First-principles data

crystal, symmetry, system, functional, remark, result, observed
titanium(III) nitride, -, "N_i^0 defect, 32-atom simulation cell", PBE, -, density of states within about 0.4 eV of the Fermi energy 0.398 states/eV per atom, -
TaNbN, No. 157, "Nb_Ta^0 defect, 27-atom simulation cell", PBE, -, density of states within about 0.4 eV of the Fermi energy 0.405 states/eV per atom, -
TiRuO4, No. 113, -, LDA, -, density of states within about 0.4 eV of the Fermi energy 0.526 states/eV per atom, -
Si2CGe, R3m, "neutral Si-on-C antisite, 28-atom cell", PBE, -, density of states within about 0.4 eV of the Fermi energy 0.256 states/eV per atom, -
ZrAg, No. 166, -, LDA, -, density of states within about 0.4 eV of the Fermi energy 0.958 states/eV per atom, -
ω-tungsten diboride, -, -, r2SCAN+rVV10, -, density of states within about 0.4 eV of the Fermi energy 0.261 states/eV per atom, -
LaCrGe3, No. 194, -, LDA, -, density of states within about 0.4 eV of the Fermi energy 0.473 states/eV per atom; spin polarisation of the electronic states near the Fermi level -3.45 %; highest spin moment of any atom 1.202 Bohr magnetons, "ordered moment 1.22 μB (hexagonal BaNiO3-type, for Cr, neutron diffraction)"
ordered Sn0.25Si0.25Ge0.5, No. 6, "Sb_Ge defect (site 2 of 6), 1 out of 12", LDA, doubtful, density of states within about 0.4 eV of the Fermi energy 0.145 states/eV per atom, -
ZrWN2, No. 187, "v_N^0 defect (next to 3 W and 2 Zr), 32-atom simulation cell", BLYP, -, density of states within about 0.4 eV of the Fermi energy 0.406 states/eV per atom, -
delta-molybdenum mononitride, No. 186, -, PBEsol, -, density of states within about 0.4 eV of the Fermi energy 0.408 states/eV per atom, -
NiAs-type nickel monotelluride, No. 194, "(0001) biaxial strain, ε_∥ = +0.5%", r2SCAN, -, density of states within about 0.4 eV of the Fermi energy 0.609 states/eV per atom, -
SrHfBiSb5, P4/mmm, -, PBEsol, -, density of states within about 0.4 eV of the Fermi energy 0.606 states/eV per atom, -
yttrium nickel borocarbide, No. 139, -, PBEsol, -, density of states within about 0.4 eV of the Fermi energy 0.393 states/eV per atom, -
monoclinic Nb6C5, C2/m, -, PBE, -, density of states within about 0.4 eV of the Fermi energy 0.345 states/eV per atom, -
cubic Laves phase HfW2, -, -, PBEsol, -, density of states within about 0.4 eV of the Fermi energy 0.446 states/eV per atom, -
In2GaAl3As6, No. 12, "Ge_In defect, 1 out of 6", PBE, -, density of states within about 0.4 eV of the Fermi energy 0.364 states/eV per atom, -